compound & symmetry & measured & theory & remark & E$_{form}$ [eV per atom] \\
\hline
tetragonal Fe$_3$IrPtNi & No. 99 & - & DFT-r2SCAN & not the ground state; doubtful: it includes the strain energy of another functional's geometry & -0.1 \\
orthorhombic InScN$_2$ & No. 33 & - & PET-MAD-S 1.6 (machine-learned potential) & - & -1.0 \\
monoclinic ZrSnS$_4$ & No. 10 & - & PBE+D3(BJ) & - & -1.0 \\
Ag2CuAl & P4/mmm & - & MACE-MPA-0 (machine-learned potential) & - & 0.0 \\
trigonal B$_2$AlP$_2$Sb & No. 156 & - & DFT-PBE & - & 0.0 \\
TiSi3O8 & C2 & - & SevenNet-l3i5 (machine-learned potential) & - & -2.8 \\
cubic Ba$_2$AsTaO$_6$ & No. 225 & - & PW91 & - & -2.6 \\
beta-Si$_3$N$_4$ & - & formation enthalpy = -828 kJ/mol (powder, 298.15 K, fluorine combustion calorimetry) & DFT-r2SCAN & - & -1.3 \\
Mn2PdPtNi4 & Pmm2 & - & DFT (LDA) & doubtful: it includes the strain energy of another functional's geometry & -0.1 \\
trigonal Sb$_5$AsSe$_3$Te$_3$ & No. 156 & - & DFT (LDA) & - & -0.1 \\
In2PAs & Ima2 & - & PET-OMAD-S (machine-learned potential) & - & -0.2 \\
trigonal Ni$_4$Cu$_5$Sn$_3$ & No. 156 & - & DFT-PBEsol & - & -0.1 \\
rhombohedral TaHfSi$_2$ & No. 166 & - & DFT-PBE & - & -0.3 \\
Mg3ZnO4 & I4/mmm & - & PBE+D3(BJ) & - & -2.0 \\
Sc4InN5 & C2/m & - & r2SCAN+rVV10 & - & -1.8 \\
Nb3AsP2 & C2 & - & DFT-PBEsol & - & -1.0 \\
monoclinic Mn$_2$Fe$_5$PtB$_4$ & No. 6 & - & PET-OMat-S (machine-learned potential) & - & -0.3 \\
Zn5Se4Te & I-4m2 & - & DFT-PBEsol & - & -0.6 \\
tetragonal Sn$_3$Si$_7$ & No. 119 & - & DFT-r2SCAN & - & 0.1 \\
CSi5 & P3m1 & - & DFT (LDA) & - & 0.3 \\
rhombohedral MgZnGeSiO$_6$ & No. 146 & - & MACE-MPA-0 (machine-learned potential) & - & -2.3 \\
tetragonal VO$_2$ & No. 141 & V2O4 (α, P21/c): formation enthalpy = -341.1 kcal/mol (298 K) & revPBE & doubtful: it includes the strain energy of another functional's geometry & -2.2 \\
tetragonal PtCu$_3$ & No. 123 & PtCu3 (Pm-3m): formation enthalpy = -43.19 kJ/mol (powder, direct synthesis calorimetry) & PET-OMat-S (machine-learned potential) & - & -0.1 \\
CaCuO2 & P4/mmm & - & r2SCAN+rVV10 & doubtful: it includes the strain energy of another functional's geometry & -2.1 \\
trigonal Hg$_6$SSe$_2$Te$_3$ & No. 156 & - & rSCAN & doubtful: it includes the strain energy of another functional's geometry & -0.2 \\
rock-salt CsCl & - & CsCl (Pm-3m): formation enthalpy = -443.1 kJ/mol (298.15 K, evaluated thermochemical data) & PBE+SOC & - & -2.2 \\
tetragonal AsO$_2$ & No. 136 & As2O4 (phase not stated): formation enthalpy = -800.1 kJ/mol (298 K) & TPSS & doubtful: it includes the strain energy of another functional's geometry & -0.9 \\
orthorhombic KLaPt$_2$Sb$_2$ & No. 25 & - & LAK & doubtful: it includes the strain energy of another functional's geometry & -0.9 \\
rhombohedral CuAl$_4$ & No. 166 & - & MACE-MPA-0 (machine-learned potential) & - & 0.0 \\
WAl5 & P6322 & - & DFT-PBE & - & -0.2 \\
ScMoC2 & P63/mmc & - & PET-OMat-S (machine-learned potential) & - & -0.5 \\
monoclinic TiNbAl$_6$ & No. 12 & - & DFT-PBE & - & -0.4 \\